First-principles data

PET-MAD-S 1.6 (machine-learned potential) run on B2Te5 in I4/m finished: Voigt–Reuss–Hill shear modulus = 21.80 GPa, Young's modulus (Voigt–Reuss–Hill average) = 51.31 GPa, elastic tensor component C11 = 53.64 GPa, elastic tensor component C12 = -3.90 GPa, elastic tensor component C13 = 14.94 GPa, elastic tensor component C33 = 102.3 GPa
LDA run on GeSi3 in P2/m finished: Voigt–Reuss–Hill shear modulus = 60.87 GPa, Young's modulus (Voigt–Reuss–Hill average) = 149.3 GPa, Poisson's ratio (Voigt–Reuss–Hill average) = 0.226, empirically predicted hardness HV = 9.191 GPa, polycrystalline longitudinal sound velocity = 7.311 km s⁻¹
r²SCAN run on zinc-blende GaN in F-43m finished: Voigt–Reuss–Hill shear modulus = 113.2 GPa, Young's modulus (Voigt–Reuss–Hill average) = 285.3 GPa, elastic tensor component C11 = 284.8 GPa, elastic tensor component C12 = 154.7 GPa, elastic tensor component C44 = 164.1 GPa [lab value: C11 285 GPa (4.7 K, picosecond acoustics); GaN (F-43m): Young's modulus 293 GPa (film, Berkovich nanoindentation), C12 149 GPa (film, 515 nm, 295 K, surface Brillouin scattering), C44 157.7 GPa (film, 515 nm, 295 K, surface Brillouin scattering); GaN (P63mc): shear modulus 120 GPa (isotropic average)]
MACE-MPA-0 (machine-learned potential) run on Mg2SnSiO6 in R3 finished: Voigt–Reuss–Hill shear modulus = 84.72 GPa, Young's modulus (Voigt–Reuss–Hill average) = 214.9 GPa, elastic tensor component C11 = 322.9 GPa, elastic tensor component C12 = 125.0 GPa, elastic tensor component C13 = 66.64 GPa, elastic tensor component C33 = 253.7 GPa